Simulation summary

At the DFT (PBE) level, tetragonal ordered MgS$_{0.5}$Te$_{0.5}$ (P$\bar{4}$m2) shows a calculated bandgap energy of 1.7 eV.
At the DFT (PBEsol) level, monoclinic Pt$_{7}$Ni (P2/m) (+2% biaxial strain in (001), no Poisson relaxation) shows an avg. NN distance r$_{NN}$ of 2.717 Å, a shortest Ni–neighbor distance in the first coordination shell of 2.675 Å and a maximum distance from Ni to its first-shell neighbors of 2.799 Å.
According to mBJ, orthorhombic In$_{6}$NP$_{5}$ (C222) has a calculated bandgap energy of 0.8 eV.
According to DFT (PBE), cubic MgIr$_{2}$O$_{4}$ (Fd$\bar{3}$m) has an electron band mass of 0.54 m_e.
Experiment gives Ga0.25Al0.75As (alloy, F-43m) a band gap of 2.0 eV (300 K, indirect, Schottky barrier photoresponse). According to SCAN, rhombohedral ordered Ga$_{0.25}$Al$_{0.75}$As (R3m) has a calculated bandgap energy of 1.3 eV.
According to GW (G0W0@PBE), rhombohedral ordered AlP$_{0.25}$As$_{0.75}$ (R3m) has a calculated direct gap E$_{g}$,dir of 2.805 eV.
According to DFT (PBEsol), hexagonal WAsBr (P$\bar{6}$m2) (remark: doubtful: it includes the strain energy of another functional's geometry) has a ΔE$_{f}$ of 0.1 eV per atom.
According to PBE+D3(BJ), Hf2ZrTiS8 (P2/m) (+3% uniaxial strain along [010]) has a lowest zone-center optical phonon frequency (negative if imaginary) of -33.40 cm-1.
At the DFT (PBE) level, orthorhombic GeSc$_{2}$Se$_{2}$Te$_{2}$ (Imm2) (remark: doubtful: it includes the strain energy of another functional's geometry) shows a ΔE$_{f}$ of -1.0 eV per atom.
According to MACE-MPA-0 (machine-learned potential), orthorhombic Ag$_{6}$AlSn (Pmm2) has a bulk modulus of 74 GPa.
At the DFT (PBEsol) level, GaAl6Sb7 (I-4m2) (-0.5% biaxial strain in the (001) plane) shows an orientationally averaged effective hole mass (harmonic average) of 0.157 m_e, an E$_{strained}$ − E$_{unstrained}$ of 0.386 meV atom⁻¹ and a mean in-plane normal stress in the tension-positive convention of -0.411 GPa.
According to PBE0+D3(BJ), monoclinic TaNb$_{2}$Bi$_{3}$ (Cm) (remark: doubtful: the step to a band edge, which was taken from another method's bands, may not hold here) has a calculated bandgap energy of 0.5 eV.
When InP (F-43m) is measured, the formation enthalpy is -88.7 kJ/mol (298 K). At the DFT (r2SCAN) level, tetragonal InP (I4/mcm) shows a ΔE$_{f}$ of 0.2 eV per atom.
As measured, ScN (Fm-3m) has a volume of 11.39 Å³/atom (diffraction). At the PET-OMAD-S (machine-learned potential) level, h-ScN (input structure: wurtzite (B4)) shows an average volume per atom of 13 Å³ per atom.
According to CHGNet 0.3.0 (machine-learned potential), tetragonal YBiV$_{2}$O$_{8}$ (I$\bar{4}$m2) (-1.5% (110) biaxial strain) has an E$_{strained}$ − E$_{unstrained}$ of 2.167 meV atom⁻¹ and a mean in-plane normal stress in the tension-positive convention of -1.610 GPa.
In experiments on MgH2 (P42/mnm), the volume is 10.27 Å³/atom (diffraction). According to PET-MAD-S 1.6 (machine-learned potential), beta-MgH$_{2}$ (Pa$\bar{3}$) has an average volume per atom of 9 Å³ per atom.
According to DFT (PBEsol), monoclinic MnNbSi$_{2}$ (P2$_{1}$) has a calculated bandgap energy of 0.0 eV.
Measurements on unstrained ZnS (F-43m) find a static permittivity of 8.9 (300 K, oscillator fit to infrared reflectivity). At the DFT (PBE) level, 8H-ZnS (P63mc) (+3% uniaxial strain along [0001]) shows a static dielectric constant of 10.
At the DFT (PBE) level, In6CrO12 (R-3) shows an orientationally averaged effective hole mass (harmonic average) of 5.384 m_e.
According to DFT (PBEsol), hexagonal TaRuC$_{2}$ (P$\bar{6}$m2) (under 3 GPa) has an electronic DOS g(E$_{F}$) of 0.647 states/eV per atom and an avg. Fermi velocity v$_{F}$ of 2.559 10⁵ m/s.
According to DFT (r2SCAN), trigonal NbMoS$_{3}$Se (P3m1) (under 3 GPa) has an electronic DOS in a window of about ±0.2 eV centered on the Fermi energy of 0.430 states/eV per atom.
According to DFT (PBEsol), orthorhombic ordered PbHf$_{0.5}$Ti$_{0.5}$O$_{3}$ (Amm2) (remark: doubtful) has an electron band mass of 0.30 m_e.
At the DFT (r2SCAN) level, Nb shows an electronic DOS in a window of about ±0.2 eV centered on the Fermi energy of 1.447 states/eV per atom and an avg. Fermi velocity v$_{F}$ of 5.846 10⁵ m/s.
According to DFT (PBE), hexagonal HfSiC$_{2}$ (P6$_{3}$mc) has an orientationally averaged effective hole mass (harmonic average) of 0.438 m_e, a modulus of rigidity (Hill average) of 56.81 GPa, an E$_{VRH}$ of 152.6 GPa, a single-crystal elastic constant C11 of 274.4 GPa and a single-crystal elastic constant C12 of 90.87 GPa.
At the vdW-DF-cx level, tetragonal ScZrRu$_{3}$Ni$_{3}$ (P$\bar{4}$m2) (uniaxially strained by +1.6% along [110]) shows an electronic DOS in a window of about ±0.2 eV centered on the Fermi energy of 0.987 states/eV per atom.
According to HSEsol, orthorhombic Ba$_{2}$TiSnO$_{6}$ (Amm2) (uniaxially strained by +2.4% along [001]) has a calculated bandgap energy of 3.7 eV.
According to DFT (PBEsol), tetragonal ordered Cd$_{0.5}$Hg$_{0.5}$Se (P$\bar{4}$m2) (remark: doubtful) has a modulus of rigidity (Hill average) of 13.47 GPa, an E$_{VRH}$ of 37.18 GPa, a single-crystal elastic constant C11 of 74.90 GPa, a single-crystal elastic constant C12 of 33.92 GPa, a single-crystal elastic constant C13 of 46.71 GPa and a single-crystal elastic constant C33 of 61.50 GPa.
At the DFT (LDA) level, rhombohedral ordered EuIn$_{0.5}$Al$_{1.5}$ (R$\bar{3}$m) shows a maximum site-projected spin moment of 6.699 μB.
At the DFT (LDA) level, rhombohedral Sb$_{2}$Se$_{2}$Te (R$\bar{3}$m) (+3% (0001) biaxial strain) shows a lowest zone-center optical phonon frequency (negative if imaginary) of 61.95 cm-1.
According to DFT (r2SCAN), rhombohedral GaInO$_{3}$ (R32) has an electron band mass of 0.21 m_e.
At the PW91 level, antiperovskite Mn$_{3}$InC shows a net magnetic moment μ of 1.1 μB/atom.
At the PET-OMAD-S (machine-learned potential) level, Au5Ag2 (R-3m) (-0.75% biaxial strain in the (0001) plane) shows an average volume per atom of 17 Å³ per atom.